Simulation summary

r2SCAN + SOC gives Cs3InSe3 (C2/m) a r2SCAN gap with the coupling of 2.49 eV.
r2SCAN + SOC gives LiPF6 (R-3) a r2SCAN gap with the coupling of 9.23 eV.
r2SCAN + SOC predicts that TaOI₂Cl (C2/m, No. 12) has a r2SCAN gap with the coupling of 1.24 eV.
r2SCAN + SOC gives Ba₂BiNbO₆ (R3̄, No. 148) a r2SCAN gap with the coupling of 2.08 eV. As measured, Ba2BiNbO6 (double perovskite, R-3) has a band gap of 2.8 eV (film, 300 K, UV-vis-NIR absorption).